First-principles data

When a neutral arsenic vacancy (VAs) (site 3 of 3) in trigonal B<sub>6</sub>PAs<sub>3</sub>Sb<sub>2</sub> (P3m1) (simulation box of 48 atoms) is calculated with r²SCAN, the theoretical gap between filled and empty levels is 0.000 eV. When a neutral indium vacancy (VIn) (site 1 of 2) in trigonal In<sub>2</sub>Ga<sub>5</sub>AlP<sub>8</sub> (P3m1) (simulation box of 48 atoms) is calculated with LDA, the theoretical gap between filled and empty levels is 0.000 eV. When manganese substituting for palladium (MnPd) (10-fold site) in a sheet of Pd<sub>5</sub>SnSe<sub>2</sub> (1 out of 20) is calculated with HSE06 (remark: doubtful: the moment doesn't fit the electron count, so bands are partly filled on this k-mesh), the theoretical gap between filled and empty levels is 0.000 eV, the net spin moment of the cell is 2.5 μB and the largest spin moment on one atom is 4.252 μB. We ran M06-SX on PbSe (P-3m1) and found that its theoretical gap between filled and empty levels is 0.189 eV. When chlorine substituting for tellurium (ClTe) (site 5 of 7) in trigonal Bi<sub>2</sub>Sb<sub>4</sub>S<sub>2</sub>Te<sub>7</sub> (P3m1) (1 out of 21) is calculated with PBEsol+D3(BJ), the theoretical gap between filled and empty levels is 0.000 eV. When a neutral phosphorus vacancy (VP) (site 2 of 4) in monoclinic InGa<sub>6</sub>P<sub>4</sub>As<sub>3</sub> (Cm) (simulation box of 42 atoms) is calculated with HISS, the theoretical gap between filled and empty levels is 0.000 eV. We ran PBEsol on rhombohedral copper trifluoride (R-3c) and found that its theoretical gap between filled and empty levels is 0.000 eV. We ran PBEsol on Ca substituting for Mo in wolframite-type NiMoO4 (P2/c) (1 in 4) (remark: not the ground state) and found that its theoretical gap between filled and empty levels is 0.000 eV. When tellurium substituting for arsenic (TeAs) in chalcopyrite zinc silicon diarsenide (25% Te substitution) is calculated with HSE06, the theoretical gap between filled and empty levels is 0.000 eV. We ran mBJ on lead substituting for iron (PbFe) (site 1 of 2) in beta-iron disilicide (1 out of 8) and found that its theoretical gap between filled and empty levels is 0.000 eV. When Ir substituting for Ni in BaNiO3 (P63mc) (1 in 6) is calculated with HISS, the theoretical gap between filled and empty levels is 2.766 eV, the net spin moment of the cell is 1 μB and the largest spin moment on one atom is 0.626 μB. We ran N12-SX on indium substituting for aluminum (InAl) (next to 1 N) in trigonal Ga<sub>2</sub>AlNP<sub>2</sub> (P3m1) (16.7% In substitution) and found that its theoretical gap between filled and empty levels is 0.162 eV. When a neutral molybdenum self-interstitial (Mo<sub>i</sub>) in triclinic TlMo<sub>2</sub>O<sub>2</sub>Cl<sub>7</sub> (P-1) (simulation box of 24 atoms) is calculated with r²SCAN, the theoretical gap between filled and empty levels is 0.458 eV. We ran optB86b-vdW on cadmium substituting for indium (CdIn) (next to 3 P and 1 Sb) in trigonal In<sub>2</sub>Al<sub>4</sub>P<sub>3</sub>Sb<sub>3</sub> (P3m1) (1 out of 8) (remark: doubtful: the moment doesn't fit the electron count, so bands are partly filled on this k-mesh) and found that its theoretical gap between filled and empty levels is 0.000 eV. When nickel substituting for manganese (NiMn) in tetragonal Rb<sub>2</sub>NaMnF<sub>6</sub> (I4/mmm) (1 out of 4) is calculated with DD-RSH-CAM (remark: doubtful: the k-points may have missed a band edge, or a crossing of bands), the theoretical gap between filled and empty levels is 0.488 eV. We ran PBEsol on tellurium substituting for phosphorus (TeP) (site 1 of 2) in monoclinic In<sub>3</sub>PAs<sub>2</sub> (Pm) (1 out of 4) and found that its theoretical gap between filled and empty levels is 0.000 eV. We ran DD-r²SCANH on S substituting for F in LiBiF4 (I41/a) (1 in 16) and found that its theoretical gap between filled and empty levels is 4.134 eV, its net spin moment of the cell is 1 μB and its largest spin moment on one atom is 0.566 μB. When hexagonal GST147 is calculated with rVV10, the theoretical gap between filled and empty levels is 0.145 eV. When triclinic Cu<sub>3</sub>Nb<sub>2</sub>O<sub>8</sub> (P-1) is calculated with HISS (remark: not the ground state), the theoretical gap between filled and empty levels is 3.834 eV and the largest spin moment on one atom is 0.792 μB. When it is measured, the ordered moment is 0.89 μB (triclinic, polar helicoidal magnetic phase, powder, for Cu, 1.6 K). When tetragonal Sc<sub>5</sub>GaN<sub>6</sub> (P4/mmm) is calculated with PBEsol, the theoretical gap between filled and empty levels is 0.000 eV. When orthorhombic TiVO<sub>4</sub> (Pmc2<sub>1</sub>) is calculated with ωB97X, the theoretical gap between filled and empty levels is 7.585 eV and the largest spin moment on one atom is 1.002 μB. When monoclinic Ga<sub>3</sub>Al<sub>5</sub>N<sub>4</sub>P<sub>4</sub> (Pm) is calculated with HSE06, the theoretical gap between filled and empty levels is 0.561 eV. When hafnium substituting for silver (HfAg) in delafossite silver indium oxide (1 out of 7) is calculated with r²SCAN+rVV10 (remark: doubtful: the run may have ended in a false, metastable or unconverged electronic or spin state), the theoretical gap between filled and empty levels is 0.000 eV. We ran PBEsol on germanium substituting for antimony (GeSb) (site 5 of 5) in triclinic In<sub>7</sub>P<sub>2</sub>Sb<sub>5</sub> (P1) (1 out of 10) and found that its theoretical gap between filled and empty levels is 0.000 eV.